Computed values

Hf₂WTiC₄ (R3m)
functional: HSE06
remark: doubtful: it includes the strain energy of another functional's geometry
heat of formation: -0.75 eV atom⁻¹

Na2CuAs (Cmcm)
functional: PBEsol
heat of formation: -0.34 eV atom⁻¹

TiNb₃NiCu₃ (Pmm2)
functional: SevenNet-0 (machine-learned potential)
remark: doubtful: it relaxed to a cell whose proportions differ from the given one's by over 8%
heat of formation: -0.06 eV atom⁻¹

Cu₂GeSe₃ (Cmc2₁)
functional: PBEsol
heat of formation: -0.22 eV atom⁻¹
observed: Cu2GeSe3 (Cc): formation enthalpy -173.9 kJ/mol (powder, 298 K, EMF with a solid Cu+ electrolyte)

Cr4Ru8Be3Sn (Pm-3m)
functional: LDA
heat of formation: -0.02 eV atom⁻¹

KIO2F2 (Pca21)
functional: r2SCAN+D4
heat of formation: -1.63 eV atom⁻¹
observed: formation enthalpy -876.5 kJ/mol (298 K, solution calorimetry)

ReGaSi (P4/nmm)
functional: HSE06
remark: doubtful: it includes the strain energy of another functional's geometry
heat of formation: -0.42 eV atom⁻¹

In₅ScN₆ (Pmm2)
functional: PBEsol
heat of formation: -0.31 eV atom⁻¹

OsRuAl₄ (Pmc2₁)
functional: PBEsol
heat of formation: -0.51 eV atom⁻¹

Zr₂IrZn (P2₁/m)
functional: LDA
remark: doubtful: it includes the strain energy of another functional's geometry
heat of formation: -0.61 eV atom⁻¹

VIr₃ (P6₃/mmc)
functional: OFR2
remark: doubtful: it includes the strain energy of another functional's geometry
heat of formation: -0.53 eV atom⁻¹

U₂W (I4/mmm)
functional: HSE06
remark: doubtful: it includes the strain energy of another functional's geometry
heat of formation: 0.25 eV atom⁻¹